According to r2SCAN meta-GGA, the (210) surface of A15 Mo3Os (space group Pm-3n) has a surface energy of 3.1 J/m2. At the r2SCANh level, orthorhombic perovskite LaScO3 (remark: without LO-TO splitting) shows a top optical phonon of 679 cm-1. At the r2SCAN, from the optical spectrum level, In2As2Te5 (space group P-3m1) shows a plasma energy of the free electrons of 3.47 eV. According to r2SCAN+rVV10, CaSn2As2 (space group R-3m) has a bulk modulus of 50 GPa. According to r2SCAN meta-GGA, a (100) slab of monoclinic PdSe2 has a work function of 5.7 eV. Experimentally, PdSe2 (puckered pentagonal layered, Pbca) has a work function of 4.88 eV (film, 20 layers, Kelvin probe force microscopy). According to r2SCAN+D4, Cd2O(OH)2 (space group P-3m1) has a static permittivity of 10. At the r2SCAN+rVV10 level, Sc4MgIn3 (space group I4/mmm) shows a net moment of 0.0 μB/atom. At the r2SCAN+rVV10, for the best-conducting or the mean polarisation level, Hf4ZnN2 (space group Cmcm) (remark: above a zero of ε1 at 1.00 eV that is too damped to count) shows an energy of the lowest plasmon for the best-conducting or the mean polarisation of 17.73 eV. According to r2SCAN meta-GGA, diopside (CaMgSi2O6) (space group C2/c) has a lattice thermal conductivity in r2SCAN at 300 K in the best direction of 10.47 W/(m K). At the r2SCAN meta-GGA level, Rh2O3(II)-type Al2O3 shows an energy of formation of -3.2 eV/atom. In experiments on Al2O3 (corundum, R-3c), the formation enthalpy is -1675.7 kJ/mol (single crystal, 298.15 K, combustion calorimetry). According to r2SCANh, pyrochlore Bi2Sn2O7 (space group Fd-3m) has a net moment of 0.0 μB/atom. According to anisotropic Eliashberg theory in PBEsol, La3ZnO (space group Imma) has a superconducting temperature by anisotropic Eliashberg theory of 0.6 K. At the Boltzmann equation in r2SCAN+U level, clinopyroxene CaNiGe2O6 shows a share of the lattice thermal conductivity that is tunnelling between modes at 300 K by the Boltzmann equation in r2SCAN+U of 8.67 % and a mean width of the phonons, as a share of their frequency, in r2SCAN+U at 300 K of 1.8 %. At the r2SCAN+rVV10 level, a (110) slab of B2 ScCu (space group Pm-3m) shows a work function of 3.7 eV. At the r2SCAN+U level, CsFeF3 (space group C2/c) shows a bulk modulus of 57 GPa. At the r2SCAN+rVV10 level, HgZnSn2Sb4 (space group I-4) shows a bulk modulus of 48 GPa. According to r2SCAN meta-GGA, a (112) slab of Ca2PdGa7 (space group P-4m2) has a surface energy of 0.8 J/m2. According to r2SCAN meta-GGA, Ba3Zr2O7 (space group I4/mmm) has a share of the positive part of the expansion at 300 K that modes with a negative Grüneisen parameter cancel, by r2SCAN of 0.00 %, a mean linear thermal expansion at 300 K in the full quasi-harmonic approximation by r2SCAN of 9.2 10⁻⁶/K, a highest thermal expansion in any direction at 300 K by r2SCAN of 10.5 10⁻⁶/K, a lowest thermal expansion in any direction at 300 K by r2SCAN of 7.7 10⁻⁶/K, a thermal expansion along the least expanding axis at 300 K by r2SCAN of 7.7 10⁻⁶/K and a spread of the thermal expansion among the three axes at 300 K by r2SCAN of 2.8 10⁻⁶/K. At the a fit to the RPA's screening (on r2SCAN's bands) level, SrCa2AlN3 (space group P21/c) shows an inverse range of the screening of 1.33 Å⁻¹. According to DFT (PBEsol), TiV2O7 (space group Pa-3) has a density of 2.75 g/cm³ and an energy above competing phases of -27 meV/atom. At the TASK level, CaAgPO4 (space group Cmcm) shows a calculated excess of the least direct gap over the band gap in TASK of 0.93 eV. At the anisotropic Eliashberg theory in PBEsol level, TiNb3C4 (space group Cmmm) shows a superconducting temperature by anisotropic Eliashberg theory of 7.4 K. According to r2SCAN meta-GGA, NaTi2O4 (space group Pnma) has a spin polarisation of the current, negative for the minority spin of 100 %, a lowest plasma frequency of any direction of 0.64 eV, a highest plasma frequency of any direction of 2.62 eV, a resistivity times mean free path of 39.8 10⁻¹⁶ Ω m², a resistivity times mean free path, along the best axis of 17.1 10⁻¹⁶ Ω m² and a resistivity times mean free path, along the worst axis of 123.4 10⁻¹⁶ Ω m². According to HSE06 hybrid DFT, K2Si4O9 (space group P63/m) has a calculated band gap of 6.7 eV.